At the PBEsol level, AlBN2 [#156] (-3% uniaxial strain along [11-20]) shows a cell length a of 2.862 Å, a unit cell dimension c of 4.688 Å, a mass density of 3.362 g/cc, a mean nearest-neighbour distance of 1.626 Å, a shortest N–X distance (X in the first shell) of 1.515 Å and a longest center-to-vertex distance in the N coordination polyhedron of 1.893 Å.
According to r2SCAN+D3(BJ), ordered Hf0.6Zr0.4S0.6Se1.4 [#156] (-1.5% biaxial strain in the (0001) plane) has a cell length a of 3.672 Å, a unit cell dimension c of 30.68 Å, a mass density of 6.337 g/cc, a mean nearest-neighbour distance of 2.622 Å, a shortest Hf–X distance (X in the first shell) of 2.537 Å and a longest center-to-vertex distance in the Hf coordination polyhedron of 2.663 Å.
At the PBEsol level, layered perovskite K2MnF4 (+1% biaxial strain in the (001) plane) shows a cell length a of 4.199 Å, a unit cell dimension c of 13.02 Å, a mass density of 3.026 g/cc, a mean nearest-neighbour distance of 2.219 Å, a shortest K–X distance (X in the first shell) of 2.562 Å and a longest center-to-vertex distance in the K coordination polyhedron of 2.976 Å. Measurements on unstrained K2MnF4 (K2NiF4 type, I4/mmm) find a density of 3 g/cm³ (pycnometry). Measurements on unstrained K2MnF4 (K2NiF4 type, tetragonal, I4/mmm) find a = 4.171, c = 13.259 Å (single crystal, 300 K, neutron diffraction).
According to PBE, PtNi5 [#65] (+1% uniaxial strain along [001]) has a cell length a of 3.606 Å, a unit-cell parameter b of 10.74 Å, a unit cell dimension c of 3.654 Å, a mass density of 11.46 g/cc, a mean nearest-neighbour distance of 2.507 Å and a shortest Ni–X distance (X in the first shell) of 2.473 Å.
According to PBEsol, BaTiO3 [Amm2] (+3% biaxial strain in the (001) plane) has a cell length a of 4.073 Å, a unit-cell parameter b of 5.824 Å, a unit cell dimension c of 5.598 Å, a mass density of 5.832 g/cc, a mean nearest-neighbour distance of 2.069 Å and a shortest Ba–X distance (X in the first shell) of 2.718 Å. In the lab, BaTiO3 (Amm2) shows a = 3.99, b = 5.669, c = 5.682 Å (diffraction, on the paper's own axes). In the lab, unstrained BaTiO3 (P4mm) shows a density of 6.017 g/cm³ (theoretical (fully dense) density).
According to PBEsol, ordered K0.5Li0.5TaO3 [#5] (+1% biaxial strain in the (010) plane) has a cell length a of 5.322 Å, a unit-cell parameter b of 9.475 Å, a unit cell dimension c of 5.537 Å, a mass density of 5.996 g/cc, a mean nearest-neighbour distance of 2.047 Å and a shortest K–X distance (X in the first shell) of 2.626 Å.
According to PBE, Ag2CuClBr2 [#156] has a cell length a of 3.934 Å, a unit cell dimension c of 9.901 Å, a mass density of 5.939 g/cc and a mean nearest-neighbour distance of 2.766 Å.
At the PBEsol level, Ni3Sn4 [#12] (-0.8% biaxial strain in the (010) plane) shows a cell length a of 12.00 Å, a unit-cell parameter b of 4.063 Å, a unit cell dimension c of 5.138 Å, a mass density of 8.944 g/cc, a mean nearest-neighbour distance of 2.558 Å and a shortest Ni–X distance (X in the first shell) of 2.499 Å. Experimentally, Ni3Sn4 (C2/m) has a = 12.214, b = 4.06, c = 5.219 Å (diffraction, on the paper's own axes). Experimentally, unstrained Ni3Sn4 (C2/m) has a density of 8.64 g/cm³.
According to PBE, LiTaO3 [#63] has a cell length a of 6.670 Å, a unit-cell parameter b of 7.614 Å, a unit cell dimension c of 5.680 Å, a mass density of 5.431 g/cc and a mean nearest-neighbour distance of 1.918 Å. When LiTaO3 (R3c) is measured, the density is 7450 kg/m³ (single crystal, trigonal 3m).
At the PBEsol level, Al [Fm-3m] shows a cell length a of 4.015 Å, a mass density of 2.769 g/cc, a mean nearest-neighbour distance of 2.839 Å and a d_min(Al–any atom) of 2.839 Å. In experiments on it, a = 4.049 Å (fcc, powder XRD) and the density is 2.7 g/cm³ (cubic, 293 K).
At the PBEsol level, Rb3Ca2Cl7 [#139] (-1% biaxial strain in the (110) plane) shows a cell length a of 5.309 Å, a unit cell dimension c of 26.52 Å, a mass density of 2.599 g/cc, a mean nearest-neighbour distance of 2.818 Å, a shortest Rb–X distance (X in the first shell) of 3.141 Å and a longest center-to-vertex distance in the Rb coordination polyhedron of 3.822 Å.
According to LDA, AuAg2In3 [Amm2] has a cell length a of 4.406 Å, a unit-cell parameter b of 3.277 Å, a unit cell dimension c of 16.08 Å, a mass density of 10.83 g/cc, a mean nearest-neighbour distance of 2.849 Å and a shortest Au–X distance (X in the first shell) of 2.839 Å.
At the PBE level, ordered LiTa0.5Nb0.5O3 [#146] (+3% biaxial strain in the (0001) plane) shows a cell length a of 5.408 Å, a unit cell dimension c of 14.38 Å, a mass density of 5.248 g/cc, a mean nearest-neighbour distance of 1.987 Å, a shortest Ta–X distance (X in the first shell) of 1.926 Å and a longest center-to-vertex distance in the Ta coordination polyhedron of 2.139 Å.
At the PBEsol level, ordered MgS0.5Se0.5 [#115] (+1% biaxial strain in the (001) plane) shows a cell length a of 4.140 Å, a unit cell dimension c of 5.697 Å, a mass density of 2.714 g/cc, a mean nearest-neighbour distance of 2.492 Å, a shortest Se–X distance (X in the first shell) of 2.557 Å and a longest center-to-vertex distance in the Se coordination polyhedron of 2.557 Å.
According to PBE, γ-TeO2 [P212121] (-0.75% biaxial strain in the (001) plane) has a cell length a of 4.443 Å, a unit-cell parameter b of 5.073 Å, a unit cell dimension c of 8.854 Å, a mass density of 5.313 g/cc, a mean nearest-neighbour distance of 1.900 Å and a shortest O–X distance (X in the first shell) of 1.881 Å. As measured, TeO2 (P212121) has a = 4.343 Å (single crystal, 296 K, single-crystal X-ray diffraction, on the paper's own axes). As measured, unstrained TeO2 (paratellurite, P41212) has a density of 6 g/cm³ (293 K).
According to PBE, HfO2 [#137] (-0.75% biaxial strain in the (001) plane) has a cell length a of 3.562 Å, a unit cell dimension c of 5.246 Å, a mass density of 10.51 g/cc, a mean nearest-neighbour distance of 2.056 Å, a shortest O–X distance (X in the first shell) of 2.056 Å and a longest center-to-vertex distance in the O coordination polyhedron of 2.056 Å. In experiments on unstrained HfO2 (phase not stated), the density is 10.2 g/cm³.
According to r2SCAN, Ta2NbC3 [#164] has a cell length a of 3.158 Å, a unit cell dimension c of 7.749 Å, a mass density of 12.18 g/cc and a mean nearest-neighbour distance of 2.226 Å.
At the rev-vdW-DF2 level, WSbBr [#187] shows a cell length a of 3.219 Å, a unit cell dimension c of 14.83 Å, a mass density of 9.618 g/cc and a mean nearest-neighbour distance of 2.751 Å.
At the r2SCAN level, Ruddlesden-Popper Sr2ZrO4 (-0.5% uniaxial strain along [110]) shows a cell length a of 4.117 Å, a unit cell dimension c of 12.79 Å, a mass density of 5.062 g/cc, a mean nearest-neighbour distance of 2.172 Å, a shortest Sr–X distance (X in the first shell) of 2.402 Å and a longest center-to-vertex distance in the Sr coordination polyhedron of 2.402 Å.
According to PBEsol, ZnN2O6 [#205] (+3% uniaxial strain along [111]) has a cell length a of 7.519 Å, a mass density of 2.962 g/cc, a mean nearest-neighbour distance of 1.349 Å, a shortest N–X distance (X in the first shell) of 1.254 Å, a longest center-to-vertex distance in the N coordination polyhedron of 1.256 Å and a mean transverse strain ε_trans of -0.826 %.
According to r2SCAN, SnCP2H5I3 [#38] has a cell length a of 7.121 Å, a unit-cell parameter b of 8.573 Å, a mass density of 3.061 g/cc and a mean nearest-neighbour distance of 1.847 Å.
According to PBEsol, wurtzite ZnO (-3% biaxial strain in the (0001) plane) has a cell length a of 3.135 Å, a unit cell dimension c of 5.371 Å, a mass density of 5.914 g/cc, a mean nearest-neighbour distance of 1.952 Å, a shortest O–X distance (X in the first shell) of 1.952 Å and a longest center-to-vertex distance in the O coordination polyhedron of 1.953 Å. As measured, unstrained ZnO (P63mc) has a density of 5.61 g/cm³ (bulk). As measured, unstrained ZnO (zincite, P63mc) has a = 3.25, c = 5.19 Å.
At the PBE level, SiO2 [Imma] (+0.8% biaxial strain in the (100) plane) shows a cell length a of 5.253 Å, a unit-cell parameter b of 9.761 Å, a unit cell dimension c of 9.001 Å, a mass density of 1.729 g/cc, a mean nearest-neighbour distance of 1.622 Å and a shortest O–X distance (X in the first shell) of 1.618 Å. As measured, unstrained SiO2 (amorphous, fused quartz fiber) has a density of 2.2 g/cm³.
At the PBE level, ordered Ba0.5Sr0.5ZrO3 [#123] (at 4 GPa) shows a cell length a of 4.170 Å, a unit cell dimension c of 8.339 Å, a mass density of 5.763 g/cc, a mean nearest-neighbour distance of 2.248 Å, a shortest Zr–X distance (X in the first shell) of 2.057 Å and a longest center-to-vertex distance in the Zr coordination polyhedron of 2.113 Å.
At the PBEsol level, PtNi3GeSi3 [#6] (+3% biaxial strain in the (010) plane) shows a cell length a of 5.425 Å, a unit-cell parameter b of 3.286 Å, a unit cell dimension c of 5.903 Å, a mass density of 8.334 g/cc, a mean nearest-neighbour distance of 2.334 Å and a shortest Ge–X distance (X in the first shell) of 2.317 Å.
According to PBEsol, CoCu3Al3 [#160] (+2.4% biaxial strain in the (0001) plane) has a cell length a of 2.758 Å, a unit cell dimension c of 41.62 Å, a mass density of 6.005 g/cc, a mean nearest-neighbour distance of 2.509 Å, a shortest Cu–X distance (X in the first shell) of 2.536 Å and a longest center-to-vertex distance in the Cu coordination polyhedron of 2.758 Å.
At the PBEsol level, ordered HgTe0.5S0.5 [#123] (at 1 GPa) shows a cell length a of 4.068 Å, a unit cell dimension c of 5.718 Å, a mass density of 9.842 g/cc, a mean nearest-neighbour distance of 2.859 Å and a mean distance d_avg of the 6 nearest atoms from the Hg site of 2.871 Å.
At the PBE level, TbV2Ir3 [#74] shows a cell length a of 7.679 Å, a unit-cell parameter b of 9.508 Å and a unit cell dimension c of 5.617 Å.
According to r2SCAN, ordered BaHf0.75Zr0.25S3 [#2] (-3% uniaxial strain along [001]) has a cell length a of 7.105 Å, a unit-cell parameter b of 7.083 Å, a unit cell dimension c of 9.666 Å, a mass density of 5.328 g/cc, a mean nearest-neighbour distance of 2.624 Å and a shortest Ba–X distance (X in the first shell) of 3.117 Å.
At the PBE level, Ti8C5 [#166] (-1.5% uniaxial strain along [0001]) shows a cell length a of 6.152 Å, a unit cell dimension c of 14.65 Å, a mass density of 4.595 g/cc, a mean nearest-neighbour distance of 2.112 Å, a shortest Ti–X distance (X in the first shell) of 2.102 Å and a longest center-to-vertex distance in the Ti coordination polyhedron of 2.164 Å. Experiment gives unstrained Ti8C5 (trigonal ordered, R-3m) a = 6.115, c = 14.9 Å.
At the PBEsol level, Rb2Pd3Se4 [#70] shows a cell length a of 6.346 Å, a unit-cell parameter b of 11.07 Å, a unit cell dimension c of 26.94 Å, a mass density of 5.656 g/cc and a mean nearest-neighbour distance of 2.707 Å. Measurements on it find a = 11.075, b = 27.094, c = 6.355 Å (orthorhombic Fddd, layered kagome, powder XRD, on the paper's own axes).
At the r2SCAN level, AlNbO4 [#60] (+2.4% biaxial strain in the (001) plane) shows a cell length a of 4.586 Å, a unit-cell parameter b of 11.57 Å, a unit cell dimension c of 4.662 Å, a mass density of 4.938 g/cc, a mean nearest-neighbour distance of 1.887 Å and a shortest Nb–X distance (X in the first shell) of 1.922 Å.